First-principles data

According to vdW-DF-cx, LiCa₃OsO₆ in R3̄c, no. 167 has a volume of 12 Å³/atom. Experiment gives it a volume of 12.17 Å³/atom (290 K, diffraction). According to r²SCAN+rVV10, V₂CAs MAX phase has a volume of 12 Å³/atom. According to PBE, hexagonal Laves phase ScOs₂ has a volume of 17 Å³/atom. At the MS2 level, BGSe in Pc, no. 7 shows a volume of 27 Å³/atom. In experiments on it, the volume is 26.01 Å³/atom (93 K, diffraction). At the PET-OMat (a learned potential that was trained on PBE), at its own relaxed structure and not DFT's level, D022 TiAl3 in I4/mmm shows a volume of 16 Å³/atom. According to rVV10, Pb₇O₄(BO₃)Br₃ in C2/c, no. 15 has a volume of 22 Å³/atom. In the lab, it shows a volume of 21.17 Å³/atom (293 K, diffraction). At the rVV10 level, SrCd₂Sb₂ in P3̄m1, no. 164 shows a volume of 32 Å³/atom. In the lab, it shows a volume of 30.04 Å³/atom (diffraction). At the OFR2 level, spinel CuV₂S₄ shows a volume of 17 Å³/atom. According to MS2, MnP-type platinum monogermanide has a volume of 16 Å³/atom. In experiments on it, the volume is 16.08 Å³/atom (diffraction). At the PBE level, molybdenum pentafluoride in C2/m, no. 12 (remark: it relaxed far from the starting structure) shows a volume of 20 Å³/atom. Experiment gives MoF5 (C2/m) a volume of 14.65 Å³/atom (diffraction). According to RPBE, hafnium tin carbide MAX phase has a volume of 18 Å³/atom. At the PET-OMat (a learned potential that was trained on PBE), at its own relaxed structure and not DFT's level, α-MoSi2 in I4/mmm shows a volume of 14 Å³/atom. Experimentally, it has a volume of 13.42 Å³/atom (diffraction).